{"compound": "CdCl2-type cobaltous chloride", "space_group": "#166", "observed": "formation enthalpy = -313 kJ/mol (298 K, assessed thermochemical data)", "method": "r2SCAN+rVV10", "heat of formation [eV atom⁻¹]": -1.1}
{"compound": "monoclinic PrRuSi2", "space_group": "#11", "method": "r2SCAN", "heat of formation [eV atom⁻¹]": -0.9}
{"compound": "Tl2Sn2Te3", "space_group": "I213", "method": "HSE06", "computed E_gap [eV]": 0.8}
{"compound": "monoclinic fergusonite lutetium orthoniobate", "method": "HSE06", "computed minimum direct band gap [eV]": 5.41, "density ρ [g/cc]": 7.73, "energy above the convex hull of competing phases [meV atom⁻¹]": -91}
{"compound": "YF3", "space_group": "Pnma", "method": "PBE", "computed minimum direct band gap [eV]": 7.66}
{"compound": "monoclinic TlCrCl3", "space_group": "#15", "method": "r2SCAN+U", "largest local moment [Bohr magnetons]": 3.42, "saturation magnetization [T]": 0.00, "energy change from FM to the most stable non-FM ordering [meV per magnetic atom]": -30}
{"compound": "monoclinic yttrium oxide hydroxide", "method": "r2SCAN+rVV10", "density ρ [g/cc]": 4.63, "energy above the convex hull of competing phases [meV atom⁻¹]": -26, "crystal binding energy relative to isolated atoms [eV atom⁻¹]": 6.01}
{"compound": "monoclinic Tl2MnCr2O6", "space_group": "#15", "method": "r2SCAN+rVV10", "G-modulus [GPa]": 30, "elastic modulus [GPa]": 72}
{"compound": "hexagonal Mg3Ir", "space_group": "#194", "method": "r2SCAN", "heat of formation [eV atom⁻¹]": -0.3}
{"compound": "stangersite (SnGeS3)", "space_group": "P21/c", "method": "PBE", "heat of formation [eV atom⁻¹]": -0.4}
{"compound": "cubic BiPa4Te3", "space_group": "#229", "system": "ISPIN = 1", "method": "r2SCAN", "bulk modulus [GPa]": 99}
{"compound": "tetragonal ReFeAl2", "space_group": "#129", "method": "r2SCAN", "net magnetic moment μ [μ_B/atom]": 0.0}
{"compound": "trigonal PrMn2As3O12", "space_group": "#143", "method": "a learned potential, on a structure that the potential relaxed and DFT didn't", "volume of the MLFF-optimized structure without DFT optimization [Å^3/atom]": 11.00, "E_f (MLIP energy and geometry, not DFT-relaxed) [eV atom⁻¹]": -2.024, "ML-potential decomposition energy (negative if stable, structure relaxed by the potential and not by DFT) [meV atom⁻¹]": 36}
{"compound": "CsRb2LuCl6", "space_group": "Fm-3m", "method": "r2SCAN0", "computed minimum direct band gap [eV]": 6.87, "density ρ [g/cc]": 2.95}
{"compound": "rhombohedral Sm4Fe3GeO12", "space_group": "#148", "method": "HSE06", "remark": "4f moments left out", "net magnetic moment μ [μ_B/atom]": 0.0}
{"compound": "orthorhombic NaTlF2", "space_group": "#57", "method": "HSE06", "computed minimum direct band gap [eV]": 4.87}
{"compound": "rhombohedral MgVO2", "space_group": "#166", "method": "HSE06", "computed E_gap [eV]": 3.2}
{"compound": "Cs2BaXeO6", "space_group": "Fm-3m", "method": "r2SCAN", "computed minimum direct band gap [eV]": 2.72}
{"compound": "monoclinic Ba2Bi2O2Se3", "space_group": "#12", "method": "G₀W₀@r2SCAN (with r2SCAN's spin-orbit coupling added)", "minimum vertical band gap from one-shot GW with spin-orbit coupling [eV]": 1.76, "computed Eg,dir − Eg (G0W0+SOC) [eV]": 0.00}
{"compound": "tetragonal RbCd4As3", "space_group": "#123", "method": "r2SCAN+rVV10", "bulk modulus [GPa]": 33}
{"compound": "hexagonal YbCu5", "method": "r2SCAN", "bulk modulus [GPa]": 113}
{"compound": "orthorhombic beryllium carbonate", "space_group": "#40", "method": "DD-r2SCANH", "computed E_gap [eV]": 10.8}
{"compound": "cubic Cs2Sn2Se2S3", "space_group": "#215", "method": "r2SCAN", "r2SCAN-calculated ε_inf": 3.43}
{"compound": "rhombohedral LaTeI", "space_group": "#166", "method": "r2SCAN+D4", "remark": "the crystal is unstable", "reaction energy for release of solid iodine [eV per I atom]": 1.50}